Crystal	Space group	System	expt.	Functional	Remark	Result
In2SbBi	P4mm	-	-	PBE+D3(BJ)	-	mean atomic volume 28 Å^3/atom
BaBiO2Br	I4mm	(100) surface, 8.1 Å film	-	PBEsol	-	surface energy 0.6 J m-2
L12 MnZn3	-	(111) facet, 6.6 Å thick	-	PBEsol	not the ground state	net spin moment 0.9 μ_B/atom
Cu2As	#129	neutral missing arsenic atom (VAs), supercell of 24 atoms	-	r²SCAN+rVV10	-	DOS near E_F (about ±0.4 eV) 0.308 states/eV per atom
CsAgF3	I4/mcm	Ba substituting for Cs, 1 in 6	-	BLYP	doubtful: it includes the strain energy of another functional's geometry	substitution energy -4.4 eV
BeTe	#216	(110) facet, 7.9 Å thick	-	SevenNet-l3i5 (machine-learned potential)	-	surface energy 0.4 J m-2
Se	#5	-	Se (grey selenium): band gap 1.8 eV (300 K)	HSE03	-	computed band gap 0.9 eV
BC2N	P2221	neutral C vacancy (next to 2 C and 2 N), under -0.8% of biaxial strain in the (010) plane, 64-atom cell, from the pure elements	-	PBEsol	-	energy of formation 4.8 eV
ordered Zn0.75Cd0.25Cl1.5Br0.5	#156	-	-	PET-MAD-S 1.6+D3(BJ) (machine-learned potential)	-	bulk modulus B 26 GPa
TiSi5C6	#156	-	-	HSEsol	-	computed largest gap near E_F 1.477 eV; computed highest occupied to lowest unoccupied eigenvalue gap 1.477 eV
Ti3CN2	Immm	(010) surface, 8.5 Å film	-	PBEsol	-	DOS near E_F (about ±0.2 eV) 0.305 states/eV per atom
ZrSSe	C2/m	sheet, 2 layers	-	r²SCAN+D3(BJ)	-	average nearest-neighbour interatomic distance 2.605 Å; z_max − z_min of the atomic positions 9.308 Å; mean spacing of neighbouring layers 6.083 Å
RuAl2	#164	-	-	r2SCAN	doubtful	Fermi-surface average of v_F 5.593 10⁵ m/s
beta-FeB	#62	(001) facet, 4.0 Å thick	-	PBE	-	net spin moment 1.0 μ_B/atom
YInN2	P4/nmm	(100) surface, 3.4 Å film	-	PBEsol	-	ionization potential (IP) 4.0 eV
LiMnAs	#129	-	LiMnAs (tetragonal, antiferromagnetic, P4/nmm): ordered moment 3.72 μB (for Mn, 1.6 K, neutron powder diffraction)	LDA	not the ground state	DOS near E_F (about ±0.2 eV) 0.569 states/eV per atom; degree of spin polarisation around E_F -26.67 %; maximum local spin moment 1.514 μ_B